Simulation summary

Crystal & Space group & Case & experiment & Functional & Remark & Result \\
\hline
vulcanite CuTe & Pmmn & +1.5% biaxial strain in the (001) plane & CuTe (Pmmn): a = 3.155, b = 4.092, c = 6.956 Å (diffraction, on the paper's own axes); unstrained CuTe (vulcanite, Pmmn): density = 7.1 g/cm³ (calculated from unit cell, X-ray) & r2SCAN+D3(BJ) & - & length of lattice vector a 3.253 Å; lattice constant b 4.034 Å; lattice parameter c 6.939 Å; mass per unit volume 6.973 g/cm3; mean distance to the closest neighbouring atom 2.591 Å; d_min(Te–first shell) 2.591 Å \\
Hf₆PtAl₂ & P6̄2m & under 6 GPa & - & PET-MAD-S 1.6 (machine-learned potential) & - & minimum optical phonon frequency ω_min at the Γ point (imaginary modes negative) 84.93 cm^-1 \\
CaCdAsH & P6₃mc & uniaxial strain ε = +1% along [112̄0] & - & MACE-MPA-0 (machine-learned potential) & - & elastic strain energy 0.430 meV per atom; σ (uniaxial, tension positive) 0.673 GPa \\
L10 VIr & P4/mmm & +1.8% shear strain between [110] and [001] & - & MACE-MPA-0 (machine-learned potential) & without LO-TO splitting & highest-frequency Γ mode without LO–TO splitting 219 cm^-1 \\
Ni₂Al₃ & I4/mmm & - & - & DFT-HSE06 & - & calculated Eg 0.0 eV \\
ordered Hg₀.₂₅Cd₀.₇₅Te & Amm2 & - & - & DFT-PBEsol & - & minimum optical phonon frequency ω_min at the Γ point (imaginary modes negative) 21.55 cm^-1; directionally averaged lattice thermal conductivity κL at 300 K 2.277 W m⁻¹ K⁻¹; direction-averaged lattice contribution to the thermal conductivity at 300 K with every element isotopically pure 2.293 W m⁻¹ K⁻¹ \\
In₂AlAsSb₂ & P3m1 & - & - & DFT-PBEsol & without LO-TO splitting & highest-frequency Γ mode without LO–TO splitting 335 cm^-1 \\
ZrCu₂Ga₂ & I4/mmm & - & - & DFT-PBEsol & - & average volume per atom 15 Å³ per atom \\
LiTiPtGa & F-43m & - & - & MACE-MPA-0 (machine-learned potential) & - & ΔEf -0.8 eV/atom \\
Al₂IClBr₄ & P1 & - & - & HSE06+D3(BJ) & - & electron effective mass m* 0.76 m_0 \\
Cu₂CdSiS₃Se & Cm & - & - & DFT-r2SCAN & - & hole effective mass (harmonic mean over directions) 0.537 m_0 \\
YScN₂ & C2/m & - & - & DFT-r2SCAN & - & length of lattice vector a 17.29 Å; lattice constant b 3.331 Å; lattice parameter c 5.784 Å; mass per unit volume 5.136 g/cm3; mean distance to the closest neighbouring atom 2.309 Å; conventional-cell β 109.5 degrees \\
Be₂CdZnTe₄ & P3m1 & - & - & HISS+SOC & - & Debye temperature (elastic) 248.2 K \\
Cd₃Hg₃Se₅Te & P3m1 & - & - & optB88-vdW & doubtful: it includes the strain energy of another functional's geometry & ΔEf -0.3 eV/atom \\
RuCu₂Al₃ & P4/mmm & - & - & DFT-r2SCAN & - & ρλ along the c-axis 23.20 10⁻¹⁶ Ω m² \\
ordered Zr₀.₅Ti₁.₅N & Imma & - & - & DFT-PBEsol & without LO-TO splitting & highest-frequency Γ mode without LO–TO splitting 637 cm^-1 \\
Ga₆P₂As₃Sb & P4̄m2 & under biaxial strain of +3% in the (001) plane, other dimensions fixed & - & SevenNet-0 (machine-learned potential) & - & elastic strain energy 16.40 meV per atom; half-trace of the in-plane stress tensor (compression negative) 3.468 GPa \\
KZnAuSe₂ & Cmme & - & - & DFT-HSE06 & doubtful & hole effective mass (harmonic mean over directions) 0.407 m_0 \\
Sr₃YAl₈ & P3m1 & with the lattice vectors of Ca₃YAl₈ & - & DFT-PBEsol & - & intrinsic resistivity at 300 K 28 uOhm cm \\
LiS₈ & C2/m & - & - & rVV10 & - & mass per unit volume 2.268 g/cm3; mean distance to the closest neighbouring atom 1.997 Å; length of lattice vector a 10.36 Å; lattice constant b 7.758 Å; lattice parameter c 5.235 Å; conventional-cell β 113.5 degrees \\
blue gold (AuIn₂) & - & +1% (110) biaxial strain & - & r2SCAN+SOC & - & electronic DOS in a window of about ±0.2 eV centered on the Fermi energy 0.331 states/eV per atom; average Fermi velocity 11.42 10⁵ m/s; elastic strain energy 0.819 meV per atom; half-trace of the in-plane stress tensor (compression negative) 0.864 GPa \\
Al3GaP2As2 & Amm2 & +1.6% uniaxial strain along [100] & - & r2SCAN+D3(BJ) & - & elastic strain energy 2.173 meV per atom; σ (uniaxial, tension positive) 2.022 GPa \\
Sc₂AlC & P6₃/mmc & - & - & r2SCAN+rVV10 & - & ΔEf -0.6 eV/atom \\
Cu₂Sn₂AsBiSb₂ & C2 & - & - & DFT-HSE06 & doubtful: it includes the strain energy of another functional's geometry & ΔEf 0.0 eV/atom \\
Mg₂ZnHg₃Se₃Te₃ & Cm & - & - & DFT-r2SCAN & - & average volume per atom 30 Å³ per atom \\
MoGeO2 & C2/m & -2% biaxial strain in the (010) plane & - & DFT (LDA) & - & electronic DOS in a window of about ±0.2 eV centered on the Fermi energy 0.340 states/eV per atom; average Fermi velocity 6.154 10⁵ m/s; half-trace of the in-plane stress tensor (compression negative) -7.760 GPa \\
AgCd₂InS₄ & I4̄2m & - & - & DFT-r2SCAN & without LO-TO splitting & highest-frequency Γ mode without LO–TO splitting 313 cm^-1 \\
sodium lanthanum oxide (NaLaO₂) & R3m & - & - & TASK & - & calculated lowest direct band-gap energy E_dir 5.661 eV \\
Zr₂Ir & I4/mmm & - & - & PET-MAD-S 1.6 (machine-learned potential) & - & minimum optical phonon frequency ω_min at the Γ point (imaginary modes negative) 121.3 cm^-1 \\
La₂NiPtSi₂ & Pc & - & - & DFT-HSE06 & - & electronic DOS in a window of about ±0.4 eV centered on the Fermi energy 0.525 states/eV per atom; frequency of the highest optical mode at Γ in the computed cell 319.1 cm^-1; excess enthalpy over a mechanical mixture of I41md LaNiSi and I41md LaPtSi 1.613 meV per atom \\
AuPt & Pmmn & - & - & DFT-r2SCAN & - & mass per unit volume 19.87 g/cm3; mean distance to the closest neighbouring atom 2.807 Å; length of lattice vector a 2.832 Å; lattice constant b 3.944 Å; lattice parameter c 5.865 Å; mean Pt-site bond distance (CN = 11) 2.823 Å \\
ZnHg₄S₄Te & I4̄ & - & - & rSCAN & doubtful: it includes the strain energy of another functional's geometry & ΔEf -0.3 eV/atom \\